{"formula": "TaI2ClF6", "sg": "P21212", "xc": "rev-vdW-DF2", "net magnetic moment μ [μB/atom]": 0.00}
{"formula": "Li2O2", "sg": "P-62m", "xc": "r2SCAN meta-GGA", "shear elastic modulus [GPa]": 47, "Young's modulus (Y) [GPa]": 119}
{"formula": "Mg2CoH5", "sg": "I4mm", "xc": "r2SCAN with independent particles and r2SCAN's gap", "electronic contribution to the relative permittivity at the independent-particle level": 7.13, "spread in the absorption edge across light polarizations [eV]": 0.15}
{"formula": "Rb2PdC2", "sg": "P-3m1", "xc": "r2SCAN+rVV10", "average volume per atom [Å³ per atom]": 25.8, "measured": "volume = 26.30 Å³/atom (diffraction)"}
{"formula": "NiPtCuAl", "sg": "P4/nmm", "xc": "phonons alone in PBEsol, at 300 K", "electronic mean free path ℓ at T = 300 K [nm]": 22.4}
{"formula": "PaNi5", "sg": "F-43m", "xc": "r2SCAN meta-GGA", "formation enthalpy [eV/atom]": -0.34}
{"formula": "MgIn2Te3", "sg": "I4/mmm", "case": "wavelength: 700, thickness: 10", "xc": "r2SCAN+rVV10, from the optical spectrum", "intraband plasma energy ħω_p [eV]": 5.13}
{"formula": "BiAsO4", "sg": "Cmcm", "xc": "vdW-DF-cx", "density ρ [g/cm³]": 6.62, "decomposition energy ΔEd (compound minus competing phases) [meV atom⁻¹]": 30, "measured": "BiAsO4 (phase not stated): density = 7.14 g/cm³"}
{"formula": "ordered NbSe0.5S1.5", "sg": "P-3m1", "xc": "DFT (PBEsol)", "formation enthalpy [eV/atom]": -1.03}
{"formula": "Pd3Si", "sg": "R-3c", "xc": "r2SCAN, from the optical spectrum", "intraband plasma energy ħω_p [eV]": 2.19}
{"formula": "Y3AlC3", "sg": "Pmma", "xc": "r2SCAN+rVV10, from the Fermi surface", "mean intraband plasma frequency [eV]": 3.31}
{"formula": "β-MgH2", "sg": "Pa-3", "case": "temperature: 300", "xc": "r2SCAN meta-GGA", "lattice thermal conductivity along the most conductive direction at 300 K (BTE, r2SCAN) [W/mK]": 11.72, "r2SCAN-BTE orientationally averaged lattice thermal conductivity at 300 K in the isotopically pure limit [W/mK]": 12.69, "proportion of heat-carrying phonon scattering due to four-phonon interactions in an r2SCAN BTE calculation at 300 K [%]": 3, "r2SCAN BTE mean free path Λ50 at 50% thermal conductivity accumulation at 300 K [nm]": 18.8, "κ_lat along the a axis at 300 K from the phonon Boltzmann equation in r2SCAN [W/mK]": 11.72, "r2SCAN lattice thermal conductivity κL in the b direction at 300 K from the phonon Boltzmann equation [W/mK]": 11.72}